Simulation summary

Compound, Space group, Case, observed, Method, Calculated E_g^dir [eV]
YBi₂O₄Cl, P4/mmm, +0.75% [001] uniaxial strain, -, PBEsol, 1.328
vacancy-ordered double perovskite Rb₂SnCl₆, Fm3̄m, -, "optical gap = 4.42 eV (powder, diffuse reflectance)", r²SCAN0, 4.902
TiSi₃O₈, C2/m, same cell size and shape as GeSi₃O₈, -, HSE06, 3.593
14H-SiC, -, "under biaxial strain of +1.6% in the (0001) plane, other dimensions fixed", "unstrained SiC (3C, F-43m): smallest direct gap = 5.8 eV (X5v-X1c critical point transition, assigned with band calculation, reflectivity)", PBE0@PBE, 4.577
barium lead zirconium oxide (BaPbZr₂O₆), Pmm2, -3% biaxial strain parallel to (001), -, PBEsol, 3.785
palladium selenide (PdSe₂), -, sheet, -, PBEsol, 1.481
zinc tin nitride (ZnSnN₂), R3̄m, -, -, LDA, 0.782
magnesium zinc telluride (MgZn₂Te₃), Imm2, +3% biaxial strain parallel to (001), -, PBEsol, 1.289
SnZrSi₂O₈, I4̄m2, same cell size and shape as SnGeSi₂O₈, -, HSE06, 5.645
LaScAl2O6, P-3m1, +0.5% biaxial strain in the (10-10) plane, -, r2SCAN, 4.146
CuBiSeTe, R3m, -, -, PW91, 0.769
rock-salt RbI, Fm-3m, -, band gap = 6.1 eV (rocksalt), PBE+SOC, 3.539
magnesium zinc oxide (MgZn₂O₃), P3m1, -, "MgZn2O3 (alloy, P63mc): band gap = 3.99 eV (film, optical transmission)", LDA, 1.301
silver tantalum niobium oxide (Ag₂TaNbO₆), R3, -2% biaxial strain parallel to (0001), -, PBE, 1.504
zinc-blende GaN, F-43m, -, "band gap = 3.3 eV (zincblende, 0 K, direct)", HSE06@PBE, 2.736
pre-perovskite PbTiO₃, I4/m, -, -, PBE0, 4.413
tin selenide (SnSe), -, sheet, -, HSE06, 1.237
MgZnO2, R-3m, -1.5% biaxial strain in the (0001) plane, "MgZnO2 (alloy, P63mc): band gap = 4.5 eV (film)", PBE0@PBE, 5.684
tantalum oxide (Ta₂O₅), Cmmm, +1.5% [100] uniaxial strain, "unstrained Ta2O5 (Amm2): band gap = 4.0 eV (powder, diffuse reflectance)", PBEsol, 2.670
scandium indium gallium oxide (ScInGa₂O₆), R3, +3% biaxial strain parallel to (0001), -, HSE06, 3.676
copper indium scandium oxide (Cu₂InScO₄), P3̄m1, -, -, GLLB-SC, 2.546
zinc-blende SiGe, F4̄3m, strained +3.6% in shear between [110] and [001], -, PBE0, 2.925
W₄Se₇Te, P3m1, -, -, SCAN, 1.171
LiCa2YTi4O12, I4/mmm, at 4 GPa, -, B3LYP, 3.863